monoclinic CdBiO2Cl (No. 11) was studied in hybrid DFT (HSE06), where its calculated energy band gap equals 3.97 eV.
Within hybrid DFT (HSE06), monoclinic YAsO3 (No. 14) is found to have a calculated energy band gap of 3.81 eV.
monoclinic HfPdF8 (No. 12) was studied in hybrid DFT (HSE06), where its calculated energy band gap equals 2.75 eV.
orthorhombic Fe4MgLiP4 (No. 65) was studied in DFT-PBE, where its calculated energy band gap equals 0.00 eV.
Within hybrid DFT (HSE06), rhombohedral LuSI (No. 166) is found to have a calculated energy band gap of 3.26 eV.
tetragonal Cu3YBa2O6 was studied in DFT (r2SCAN), where its calculated energy band gap equals 0.11 eV. When it is measured, the optical gap is 1.5 eV (single crystal, 300 K, approximate absorption edge, reflectance-derived optical conductivity).
Within DFT (r2SCAN), cubic Pd3Ca (No. 221) is found to have a calculated energy band gap of 0.00 eV.
Within r²SCAN+rVV10, Ba2Ca2Bi2O (I4/mmm) is found to have a calculated energy band gap of 0.65 eV.
cubic RhZrAs (No. 216) was studied in hybrid DFT (HSE06), where its calculated energy band gap equals 1.74 eV.
cubic AlMg22La6 (No. 225) was studied in DFT (r2SCAN), where its calculated energy band gap equals 0.00 eV.
Within r²SCAN+rVV10, GaAlSb2 (I-42d) is found to have a calculated energy band gap of 1.09 eV.
CsCl-type AlIr was studied in r²SCAN+rVV10, where its calculated energy band gap equals 0.00 eV.
monoclinic Be7Te5Se2 (No. 4) was studied in DD-r²SCANH with spin-orbit coupling, where its calculated energy band gap equals 3.30 eV.
cubic Ir3Rh (No. 221) was studied in DFT (r2SCAN), where its calculated energy band gap equals 0.00 eV.
Cs6S11 (Cm) was studied in hybrid DFT (HSE06), where its calculated energy band gap equals 2.07 eV.
TlAsO3 (Pbcm) was studied in hybrid DFT (HSE06), where its calculated energy band gap equals 3.68 eV.
paraelectric barium aluminate was studied in hybrid DFT (HSE06), where its calculated energy band gap equals 5.61 eV. Experiment gives BaAl2O4 (P63) an optical gap of 6.5 eV (roughly, at 10 K, by ultraviolet excitation spectroscopy, on a powder).
orthorhombic ScPS (No. 62) was studied in HSE06 with spin-orbit coupling, where its calculated energy band gap equals 0.00 eV.
cubic MoZnBa2O6 (No. 225) was studied in DFT (r2SCAN), where its calculated energy band gap equals 2.58 eV.
tetragonal stannous chloride (SnCl2) (No. 129) was studied in HSE06+D3, where its calculated energy band gap equals 3.62 eV. Experimentally, SnCl2 (Pnma) has a band gap of 3.9 eV (300 K, diffuse reflectance).
Within hybrid DFT (HSE06), hexagonal Mo3B2S9 (No. 189) is found to have a calculated energy band gap of 1.73 eV.
Within DFT (r2SCAN), Y2SbTe (P4/mmm) is found to have a calculated energy band gap of 0.00 eV.
tetragonal NaKO (No. 129) was studied in hybrid DFT (HSE06), where its calculated energy band gap equals 3.84 eV.
cubic ZnCo2V (No. 225) was studied in DFT (r2SCAN), where its calculated energy band gap equals 0.00 eV.